Simulation summary

GGA-PBEsol gives MgSi2O5 in Cmcm a frequency of the lowest Γ-point optical mode (negative values denote imaginary frequencies) of 156.6 cm-1, a ⟨ε_∞⟩ of 3.183 and a mean long-wavelength refractive index of 1.784.
HSE predicts that MgSnTe in #216 (keeping the MgPtTe lattice) has an electronic density of states near the Fermi level (within about 0.2 eV) of 0.514 states/eV per atom and a ⟨v_F⟩ of 7.842 10⁵ m/s.
GFN1-xTB (tight binding) gives niobium disulphide (NbS2) in #166 (biaxially strained by -1.5% in the (0001) plane) (remark: without LO-TO splitting) a top zone-centre optical mode of 367 cm-1. Measurements on unstrained NbS2 (3-layer polytype, R3m) find a highest zone-centre phonon of 450 cm⁻¹ (Raman spectroscopy).
r²SCAN predicts that TiIrCu in #63 (under 7.5 GPa) (remark: without LO-TO splitting) has a top zone-centre optical mode of 309 cm-1.
PET-OMat-S (machine-learned potential) gives Pb4HgS3Se2 in #107 (remark: without LO-TO splitting) a top zone-centre optical mode of 183 cm-1.
r2SCAN+D3(BJ) gives Zr2PdIn in P4/mmm a ΔE_f of -0.5 eV/atom.
DFT-LDA predicts that wurtzite cadmium selenide in #186 (biaxially strained by -1% in the (10-10) plane) has an energy difference ΔE with respect to the unstrained lattice of 1.288 meV atom⁻¹ and a direction-averaged in-plane stress σ_ip (positive for tension) of -0.748 GPa.
PBEsol+U predicts that Hg2MnZnS2Se2 in #1 (biaxially strained by +3% in the (001) plane) has a max. atomic spin moment m_s of 4.516 μB.